| Compound | Space group | System | Functional | Remark | Result | experiment |
|---|---|---|---|---|---|---|
| Be8Cd8Sn16BiP31 | P1 | - | r2SCANh | - | formation energy -0.2 eV/atom | - |
| N-phase NaNbO3 | - | - | HSE06 | - | theoretical band gap 4.3 eV | NaNbO3 (perovskite, Pbcm): band gap = 3.3 eV |
| HgCd4Se5 (mercury cadmium selenide) | R3m | - | r2SCAN+rVV10 | - | formation energy -0.6 eV/atom | - |
| La24In7SbO48 | Cm | - | HSEsol | - | formation energy -3.1 eV/atom | - |
| VAl31Bi16Sb16 (vanadium aluminum bismuth antimonide) | C2 | - | r2SCAN+rVV10 | - | net magnetic moment 0.0 μB/atom | - |
| Ti5Sn2C3 (titanium tin carbide) | R-3m | - | r2SCAN+rVV10 | - | volume 14 Å³/atom | - |
| Pd5HgSb (palladium mercury antimonide) | P4/mmm | - | r2SCAN | - | volume 17 Å³/atom | - |
| Ba7Zn8W(CO3)8F16 | P1 | - | r2SCAN | - | density 5.04 g/cm³; energy above competing phases 118 meV/atom; cohesive energy 5.17 eV/atom | - |
| TiNb5C4 (titanium niobium carbide) | C2/m | (100) face | r2SCAN | on (100), next to Nb | energy of H2's fragments side by side in r2SCAN -2.02 eV | - |
| Ba5Ge2N6 | C2/c | Cr-on-Ge substitution | r2SCAN, against HSE06's band edges | - | defect's deepest level, from the nearer band edge 0.83 eV | - |
| Hf3P (hafnium phosphide) | P42/n | (211) face | r2SCAN | - | surface energy 2.0 J/m2 | - |
| CaSbO3 | P21 | no spin | r2SCAN | - | theoretical band gap 2.8 eV | - |
| Rh4Al13 | C2/m | (11-2) surface | r2SCAN | - | work function 4.5 eV | - |
| α-CdP2 | - | - | HSE06 | - | theoretical least direct gap 2.43 eV; theoretical band gap with spin-orbit coupling 2.11 eV | CdP2 (P43212): band gap = 2.02 eV (single crystal, 293 K) |
| Al2Ti5N3 (aluminum titanium nitride) | R-3m | (01-15) face | r2SCAN | - | surface energy 2.0 J/m2 | - |
| Ag2HgGeSeS3 | Pc | - | r2SCAN | - | formation energy -0.3 eV/atom | - |